Task: estimate the r2SCAN meta-GGA result for tantalum substituting for molybdenum in WMoSe$_4$ (No. 187) (1-in-4 replacement).
Answer: computed maximum bandgap in the neighbourhood of the Fermi energy 0.884 eV and computed HOMO-LUMO gap 0.000 eV
In the lab, Mo0.5W0.5Se2 (monolayer, P63/mmc) shows an optical gap of 1.63 eV (monolayer, 12 K, photoluminescence).

Q: What does HSE06 hybrid DFT give for tungsten substituting for rhenium in Cs$_2$ReCl$_6$ (No. 225) (1-in-4 replacement) (remark: doubtful: the run may have ended in a false, metastable or unconverged electronic or spin state)?
A: The computed maximum bandgap in the neighbourhood of the Fermi energy is 1.609 eV, the computed HOMO-LUMO gap is 1.609 eV, the total spin magnetic moment of the cell is 7 μ_B and the largest local spin magnetic moment μ$_{spin}$ is 1.887 μ_B.

Task: estimate the TPSS result for S substituting for I in CsGeI3 (R3m) (16.7% S).
Answer: computed maximum bandgap in the neighbourhood of the Fermi energy 0.837 eV and computed HOMO-LUMO gap 0.000 eV
As measured, undoped CsGeI3 (R3m) has a band gap of 1.6 eV.

Q: What does DFT (PBEsol) give for Ga substituting for Al (site 1 of 5) in Al5P3As2 (R3m) (1 in 15)?
A: The computed maximum bandgap in the neighbourhood of the Fermi energy is 1.197 eV and the computed HOMO-LUMO gap is 1.197 eV.

Q: What does HSE06 hybrid DFT give for Ga$_6$P$_5$As (No. 156)?
A: The computed maximum bandgap in the neighbourhood of the Fermi energy is 1.847 eV and the computed HOMO-LUMO gap is 1.847 eV.

Q: What does HSE06+D3(BJ) give for phosphorus substituting for oxygen in HCaOCl (No. 186) (doped with 12.5% phosphorus)?
A: The computed maximum bandgap in the neighbourhood of the Fermi energy is 2.964 eV, the computed HOMO-LUMO gap is 1.155 eV, the total spin magnetic moment of the cell is 1 μ_B and the largest local spin magnetic moment μ$_{spin}$ is 0.361 μ_B.

Q: What does r2SCAN meta-GGA give for a neutral selenium-site vacancy in VSeO$_4$ (No. 14) (48 atoms per supercell)?
A: The computed maximum bandgap in the neighbourhood of the Fermi energy is 0.981 eV and the computed HOMO-LUMO gap is 0.175 eV.

Task: estimate the DFT (PBE) result for aluminum substituting for silicon in Cs$_2$SiSe$_3$ (No. 12) (doped with 25% aluminum).
Answer: computed maximum bandgap in the neighbourhood of the Fermi energy 2.253 eV and computed HOMO-LUMO gap 0.000 eV

Q: What does PBE+D3(BJ) give for chlorine substituting for selenium (site 4 of 5) in W$_3$MoS$_3$Se$_5$ (No. 156) (1-in-15 replacement)?
A: The computed maximum bandgap in the neighbourhood of the Fermi energy is 0.561 eV and the computed HOMO-LUMO gap is 0.000 eV.

Task: estimate the HSE06 hybrid DFT result for Cd substituting for Ga in InGaN2 (I-42d) (1 in 8) (remark: doubtful).
Answer: computed maximum bandgap in the neighbourhood of the Fermi energy 0.587 eV and total spin magnetic moment of the cell 1 μ_B
When In0.5Ga0.5N (alloy, wurtzite, P63mc) is measured, the band gap is 1.75 eV (film, 295 K, optical absorption).

Q: What does r2SCAN meta-GGA give for Ti substituting for Sc in ScInAlN3 (P-3m1) (1 in 8)?
A: The computed maximum bandgap in the neighbourhood of the Fermi energy is 1.596 eV and the computed HOMO-LUMO gap is 0.000 eV.

Q: What does HSE03 give for a neutral germanium-on-tin antisite in Sn$_2$GeSi$_3$N$_8$ (No. 5) (28 atoms per supercell)?
A: The computed maximum bandgap in the neighbourhood of the Fermi energy is 2.740 eV and the computed HOMO-LUMO gap is 2.740 eV.

Task: estimate the HSE06@PBE result for tin substituting for germanium (site 6 of 6) in Ge$_3$Si$_2$ (No. 8) (1-in-18 replacement).
Answer: computed maximum bandgap in the neighbourhood of the Fermi energy 0.981 eV and computed HOMO-LUMO gap 0.981 eV
Experimentally, Si0.4Ge0.6 (alloy, amorphous) has an optical gap of 1.41 eV (film, hydrogenated alloy).

Task: estimate the PBE+D3(BJ) result for chlorine substituting for selenium in Sn$_2$S$_3$Se (No. 10) (1-in-4 replacement).
Answer: computed maximum bandgap in the neighbourhood of the Fermi energy 1.003 eV and computed HOMO-LUMO gap 0.000 eV

Q: What does HSE06 hybrid DFT give for a neutral sulfur-on-selenium antisite in Cd$_2$SSe (No. 156) (36 atoms per supercell)?
A: The computed maximum bandgap in the neighbourhood of the Fermi energy is 1.885 eV and the computed HOMO-LUMO gap is 1.885 eV.

Task: estimate the SCAN result for selenium substituting for phosphorus in Mg$_2$PBr (No. 160) (1-in-7 replacement).
Answer: computed maximum bandgap in the neighbourhood of the Fermi energy 1.015 eV and computed HOMO-LUMO gap 0.000 eV